Calculated properties

Q: What does PBE give for WMoN2 (P3m1) ([11-20], [1-100] shear strain component = +1.8%)?
A: The density of states within about 0.2 eV of the Fermi level is 0.351 states/eV per atom, the energy relative to the unstrained cell is 2.211 meV/atom and the shear stress is 3.851 GPa.

Task: estimate the PBEsol result for Ti3VSi4 (Pmmm).
Answer: longest distance from Si to its first shell of neighbours 2.839 Å

Experiment gives InSb (F-43m) a shear modulus of 22.1 GPa (isotropic average of measured elastic constants). Experiment gives InSb (zincblende, F-43m) a Young's modulus of 61.9 GPa (isotropic polycrystal average).
Q: What does PBE give for wurtzite indium antimonide (P63mc) (remark: doubtful)?
A: The shear modulus (Hill average) is 18.31 GPa, the Young's modulus (Hill average) is 47.06 GPa, the elastic constant C11 is 62.56 GPa, the elastic constant C12 is 27.54 GPa, the elastic constant C13 is 18.06 GPa and the elastic constant C33 is 75.77 GPa.

Task: estimate the HSE06@PBE result for CdSnO2 (P4mm) (on the lattice of MgSnO2).
Answer: calculated band gap 1.05 eV